[hybrid DFT (HSE06)] magnesium zinc chloride MgZn2Cl6 [C2/m, no. 12], -2.25% biaxial strain in the (001) plane: theoretical direct gap E_g,dir = 6.095 eV, hole effective mass m_h* harmonically averaged over directions = 1.003 m₀
[DFT-PBEsol] strontium bismuth oxide SrBi2O6 [P-31m, no. 162], +3% uniaxial strain along [11-20]: average volume per atom = 16.1 Å^3/atom; vs expt.: unstrained SrBi2O6 (P-31m): volume 15.77 Å³/atom (diffraction)
[MACE-MPA-0 (machine-learned potential)] K2CuCoH6 [P-3m1]: G_H = 17.40 GPa, polycrystalline Young's modulus (Hill) = 44.23 GPa, C11 = 55.23 GPa, C12 = 18.00 GPa, C13 = 1.06 GPa, C33 = 157.7 GPa
[DFT-PBEsol] rubidium magnesium manganese fluoride Rb2MgMnF6 [P4/mmm, no. 123], +1.5% biaxial strain in the (001) plane (remark: not the ground state): average volume per atom = 14.5 Å^3/atom
[DFT (r2SCAN)] intermetallic ZnTa4In5 [P4/mmm, no. 123]: density of states N(E) averaged over approximately E_F ± 0.2 eV = 0.521 states/eV per atom
[PET-MAD-S 1.6 (machine-learned potential)] Hf2MoC2N [Imm2, no. 44] (remark: without LO-TO splitting): highest phonon wavenumber at q = 0 (without LO–TO splitting) = 642 1/cm
[DFT-PBEsol] intermetallic Mn4PdPt [Amm2, no. 38], on the lattice of Mn4PdNi: theoretical E_gap = 0.00 eV
[DFT-PBEsol] MgV2P2O10 [C2/m, no. 12]: magnetic moment = 0.13 μB/atom